We ran PBE+U on Cr$_2$Nb$_2$O$_9$Zn$_2$ in P1, triclinic and found that its V/N is 12 Å^3/atom.
When ordered Cd$_{0.5}$Hg$_{0.5}$Te in P-4m2, tetragonal is calculated with DFT (LDA), the V/N is 33 Å^3/atom.
When CoCuSi$_2$ in Pmn2$_1$, orthorhombic is calculated with DFT-PBE, the V/N is 13 Å^3/atom.
We ran DFT-PBE on nitratine (NNaO$_3$) in R-3c, rhombohedral (-1% (0001) biaxial strain) and found that its V/N is 13 Å^3/atom. Experiment gives unstrained NNaO3 (R-3c) a volume of 12.48 Å³/atom (293 K, diffraction).
We ran SevenNet-0 (machine-learned potential) on Hf$_2$Ni$_2$Si$_3$Ta in Cm, monoclinic (-2.4% (001) biaxial strain) and found that its V/N is 15 Å^3/atom.
When open-framework Si (Si24) in Cmcm (-3% biaxial strain in the (100) plane) is calculated with GFN1-xTB (tight binding), the V/N is 23 Å^3/atom. Experimentally, unstrained Si (Fd-3m) has a volume of 20.02 Å³/atom (300 K, diffraction).
We ran CHGNet 0.3.0+D3(BJ) (machine-learned potential) on Mo3WSe8 in Pmm2 (-0.75% biaxial strain in the (010) plane) and found that its V/N is 20 Å^3/atom.
When fluorite-type Al$_2$Pt is calculated with DFT-r2SCAN, the V/N is 17 Å^3/atom. As measured, it has a volume of 17.20 Å³/atom (diffraction).
We ran DFT (LDA) on CoGe in F-43m, cubic and found that its V/N is 17 Å^3/atom.
We ran DFT-PBE on M'-YTaO4 in P2/c (+0.8% uniaxial strain along [100]) and found that its V/N is 13 Å^3/atom. As measured, unstrained YTaO4 (P2/c) has a volume of 12.21 Å³/atom (diffraction).
We ran optB88-vdW on scheelite-type INaO$_4$ and found that its V/N is 14 Å^3/atom. In the lab, INaO4 (I41/a) shows a volume of 14.18 Å³/atom (diffraction).
We ran MACE-MPA-0 (machine-learned potential) on pre-perovskite O$_3$PbTi (-1.5% (110) biaxial strain) and found that its V/N is 15 Å^3/atom. Experimentally, unstrained O3PbTi (I4/m) has a volume of 14.65 Å³/atom (293 K, diffraction).
When kesterite-type Cu$_2$GeSe$_4$Zn (-2.25% (001) biaxial strain) is calculated with DFT-PBEsol, the V/N is 21 Å^3/atom. Experimentally, unstrained Cu2GeSe4Zn (I-42m) has a volume of 21.73 Å³/atom (diffraction).
When Pb$_4$SeSnTe$_4$ in R3m, rhombohedral is calculated with DFT (LDA), the V/N is 31 Å^3/atom.
We ran TPSS on HfO$_5$W in Pmn2$_1$, orthorhombic and found that its V/N is 14 Å^3/atom.
When NbHfO4 in Pmmn is calculated with DFT-r2SCAN, the V/N is 11 Å^3/atom.